Simulation summary

MACE-MPA-0+D3(BJ) (machine-learned potential) predicts that Cs2TlVSe4 (space group I-42m) (-1.5% uniaxial strain along [110]) has a volume of 34.0 Å^3/atom. DFT (PBEsol) predicts that Ba3MgN (space group Pm-3m) has a volume of 34.7 Å^3/atom. BEEF-vdW gives V₂TaSn (space group #63) (-2.25% (001) biaxial strain) a volume of 16.1 Å^3/atom. vdW-DF-cx predicts that Rb₂AsCl₅ (space group #107) has a volume of 30.5 Å^3/atom. HISS gives Mg₄LaZn₃ (space group #123) a volume of 23.0 Å^3/atom. PET-OMAD-S (machine-learned potential) gives Ir₄Sb₄Se₃S (space group #146) a volume of 19.3 Å^3/atom. HISS gives MgBeZn₂Te₄ (space group #160) (-2.4% (101̄0) biaxial strain) a volume of 27.3 Å^3/atom. DFT (LDA) predicts that LiTiIrSn (space group F-43m) has a volume of 14.9 Å^3/atom. PET-OMat-S (machine-learned potential) predicts that CdTe (space group #160) has a volume of 36.4 Å^3/atom. Measurements on CdTe (F-43m) find a volume of 34.01 Å³/atom (diffraction). r²SCAN+D3(BJ)-ATM predicts that BaCdOS (space group P63mc) has a volume of 23.6 Å^3/atom. WC gives ZrAuIn (space group #216) a volume of 22.1 Å^3/atom. DFT (r2SCAN) predicts that CuS (space group #186) has a volume of 17.2 Å^3/atom. In experiments on CuS (P63/mmc), the volume is 17.01 Å³/atom (diffraction). PET-OMAD-S (machine-learned potential) predicts that LaBi₂O₄Br (space group #123) (uniaxial strain ∥ [100]: -0.8%) has a volume of 18.1 Å^3/atom. PET-OMat-S (machine-learned potential) predicts that ScGaAlN3 (space group Imm2) (-1.5% uniaxial strain along [010]) has a volume of 9.9 Å^3/atom. HSE12s gives AlB2-type ScB2 (space group P6/mmm) a volume of 10.0 Å^3/atom. Experimentally, ScB2 (P6/mmm) has a volume of 10.08 Å³/atom (diffraction). DFT (r2SCAN) predicts that In2AlAsSb2 (space group P3m1) has a volume of 30.9 Å^3/atom.